DFT results

When Sb2Se3 in P21/m is calculated with HSE06, the a-axis lattice constant is 6.924 Å, the lattice parameter b is 4.007 Å, the c lattice constant is 10.88 Å, the theoretical density is 5.327 g/cm^3, the mean distance to the closest neighbouring atom is 2.674 Å and the conventional unit-cell parameter β is 97.19 °. Measurements on Sb2Se3 (Pnma) find a density of 5.81 g/cm³ (300 K).
When V(Ir)⁰ (site 2 of 2) in RhIr₆Mo in P-6m2, no. 187 (simulation box of 24 atoms) is calculated with PBEsol, the D(E) averaged from about 0.4 eV below to about 0.4 eV above EF is 0.959 states/eV per atom.
When Be₃MnSe₄ in P-43m, no. 215 is calculated with SevenNet-l3i5 (machine-learned potential) (remark: not the ground state), the B0 is 69 GPa.
When Ni₅O₈(100) surface in C2/m, no. 12 (slab thickness = 4.5 Å) is calculated with vdW-DF2 (remark: not the ground state; doubtful: it includes the strain energy of another functional's geometry), the surface energy is 0.84 J/m^2.
We ran r²SCAN on CdMg₄Te₅(11-20) surface in R3m, no. 160 (slab thickness = 4.6 Å) and found that its calculated Eg is 3.17 eV.
We ran optB88-vdW on a neutral Se-on-S antisite (site 3 of 3) in TaMoS3Se in P-3m1 (36-atom cell) and found that its D(E) averaged from about 0.4 eV below to about 0.4 eV above EF is 0.335 states/eV per atom.
When Hf(Sn) in strontium orthostannate (Sr₂SnO₄) in P4₂/ncm, no. 138 (on 1 of 4 sublattice sites) is calculated with PBEsol, the calculated largest energy gap near the Fermi level is 3.083 eV and the calculated energy gap between occupied and unoccupied states is 3.083 eV. As measured, undoped Sr2SnO4 (Cmce) has an optical gap of 4.6 eV (roughly, at an unstated temperature, by optical absorption).
We ran HSE06 on the (001) surface of Sr3ZnIn in Cmcm (5.6 Å film) and found that its calculated Eg is 0.00 eV.
When GaNiFeMn in F-43m, no. 216 is calculated with r²SCAN+rVV10, the D(E) averaged from about 0.4 eV below to about 0.4 eV above EF is 0.620 states/eV per atom, the degree of spin polarisation around EF is 55.49 % and the highest spin magnetic moment among all atomic sites is 3.147 Bohr magnetons.
When PtCs₂IClBr₂ in Pm, no. 6 is calculated with r²SCAN (remark: doubtful), the orientationally averaged effective hole mass (harmonic average) is 3.021 m_0.
We ran HSE06+D3(BJ) on V(S)⁰ (site 1 of 3) in Pt₂Ti₂S₃Se₅ in Pm, no. 6 (24-atom cell, chemical potentials of the pure elements) (remark: doubtful: it includes the strain energy of another functional's geometry) and found that its E_f is 3.55 eV.
We ran HSE06+D3 on Bi3SbS8 in Cm and found that its average distance from Bi to its 5 nearest neighbors is 2.772 Å and its average distance from Sb to its 5 nearest neighbors is 2.697 Å.
We ran LDA on V(In)⁰ (site 1 of 2) in Ga₂In₂S₃Te in P3m1, no. 156 (simulation box of 32 atoms) (remark: doubtful) and found that its net spin magnetic moment per cell is 0.000 Bohr magnetons and its highest spin magnetic moment among all atomic sites is 0.000 Bohr magnetons.
We ran r²SCAN on the (10-10) surface of Zr3Ru2NiGa3 in P-62m (6.1 Å film) and found that its D(E) averaged from about 0.2 eV below to about 0.2 eV above EF is 0.597 states/eV per atom.
When PuGe₃(111) surface in Pm-3m, no. 221 (slab thickness = 4.8 Å) is calculated with PBEsol+D3(BJ) (remark: not the ground state), the magnetization M is 1.40 μB per atom.
We ran HISS+SOC on Cs₂SiH₆ in P-3m1, no. 164 and found that its calculated lowest direct bandgap is 3.764 eV and its orientationally averaged effective hole mass (harmonic average) is 1.503 m_0.